When NiPdSi₂ in P4mm (at 4.5 GPa) is calculated with DFT (PBE), the calculated band gap is 0.00 eV. When a sheet of ZrSnSe4 is calculated with HSE06 hybrid DFT, the calculated band gap is 0.36 eV. We ran PBE0@PBE on Cd₂MgSeTe₂ in P3m1 (+2% biaxial strain parallel to (0001), zero out-of-plane strain) and found that its calculated band gap is 1.81 eV. Experimentally, In0.5Al0.5P (zincblende random alloy, F-43m) has a smallest direct gap of 2.6 eV (film, low-temperature optical absorption). When ordered In₀.₅Al₀.₅P in P3m1 is calculated with HSE06@PBE, the calculated band gap is 2.18 eV. We ran DFT (PBEsol) on CoNi₃Si₈ in Pmmm (under uniaxial strain of +3.6% in the [001] direction, other dimensions fixed) and found that its calculated band gap is 0.00 eV. We ran HSEsol on Bi₂GeSb₂Te₇ in P3m1 (remark: doubtful: the step to a band edge, which was taken from another method's bands, may not hold here) and found that its calculated band gap is 0.49 eV. We ran GW (G0W0 from PBE) on AuRbSe in Cmcm (+1.5% [001]/[010] shear strain) (remark: doubtful: the result may have an error that comes from the set-up or the analysis) and found that its calculated band gap is 2.24 eV. In experiments on unstrained O3SnZn (R3c), the band gap is 3.4 eV. When O₃SnZn in R3c ((0001) in-plane biaxial strain of +1%) is calculated with PBE+D3(BJ), the calculated band gap is 0.99 eV. We ran GLLB-SC on ordered W₀.₂₅Mo₀.₇₅Se₂ in Pmm2 and found that its calculated band gap is 1.37 eV. When ScAlO3 in R3c is calculated with DFT (PBEsol), the calculated band gap is 4.74 eV. Experiment gives Nb3Pb (Pm-3n) a band gap of 0 eV (A15, a metal, no gap). When A15 Nb₃Pb in Pm3̄n is calculated with RPBE, the calculated band gap is 0.00 eV. When ordered Sn₀.₅Ge₀.₅O in Pmc2₁ is calculated with MS2, the calculated band gap is 0.64 eV. When SrCaTi2O6 in Cmcm is calculated with DFT (PBEsol), the calculated band gap is 2.12 eV. When matlockite-type BrFPb is calculated with GLLB-SC, the calculated band gap is 4.63 eV. In experiments on unstrained NbO2 (I41/a), the band gap is 0.88 eV. We ran DFT (PBE) on NbO₂ in P4₂/mnm (same cell size and shape as TiO₂) and found that its calculated band gap is 0.00 eV. We ran HSE06@PBE on O₅SnW in I4mm and found that its calculated band gap is 4.03 eV. We ran DFT (PBE) on CdSiTe₂ in P6̄m2 and found that its calculated band gap is 0.00 eV. When CGe₇Si₈ in C2 ((001) in-plane biaxial strain of -0.75%) is calculated with HSE06@PBE, the calculated band gap is 0.89 eV. We ran GW (G0W0 from PBE) on InBP2 in P-4m2 and found that its calculated band gap is 0.64 eV. When MoO₉W₂ in P3̄m1 is calculated with DFT-LDA (remark: doubtful: the gap is so narrow that the bands may be crossed or inverted), the calculated band gap is 0.13 eV. We ran HSE06@PBE on MgS₂Sr in R3̄m (under uniaxial strain of +2% in the [112̄0] direction, other dimensions fixed) and found that its calculated band gap is 3.74 eV. We ran DFT (PBE) on C₂LiO₆P in R32 and found that its calculated band gap is 2.75 eV. Experiment gives O2Si (amorphous) a band gap of 8.9 eV (approximate). We ran DFT-LDA on O₂Si in Ima2 and found that its calculated band gap is 5.60 eV. When S2Zr (phase not stated) is measured, the band gap is 1.7 eV (bulk). When S₂Zr in I4₁/amd is calculated with DFT-LDA, the calculated band gap is 0.00 eV. When Al₂LaO₆Ti in R32 is calculated with HSE06 hybrid DFT, the calculated band gap is 0.00 eV. We ran GW (G0W0 from PBEsol) on Ga4TeSeS2 in P3m1 (-3% biaxial strain in the (0001) plane) (remark: doubtful: the step to a band edge, which was taken from another method's bands, may not hold here) and found that its calculated band gap is 0.67 eV. We ran DFT-LDA on O₆PbRu₂Sr in Amm2 (same cell size and shape as BaSrRu₂O₆) and found that its calculated band gap is 0.00 eV. We ran rev-vdW-DF2 on GePbSSe in Pm (+2.4% biaxial strain parallel to (001), zero out-of-plane strain) and found that its calculated band gap is 0.74 eV. We ran HSE06 hybrid DFT on FeO₂Sr in P4/mmm (magnetic ordering: ferromagnetic) and found that its calculated band gap is 0.00 eV. When Sr2TiRuO6 in P4/mmm (at 4 GPa) is calculated with HSE06 hybrid DFT, the calculated band gap is 0.00 eV. As measured, unstrained Mn0.5Cd0.5S (alloy) has an optical gap of 2.24 eV (powder, direct-gap plot, (αhν)^2, diffuse reflectance Tauc plot). When CdMnS₂ in C2/m (+3% biaxial strain parallel to (001), zero out-of-plane strain) is calculated with DFT (PBE), the calculated band gap is 0.67 eV. We ran WC on Au₂In₃Sn in R3m and found that its calculated band gap is 0.00 eV.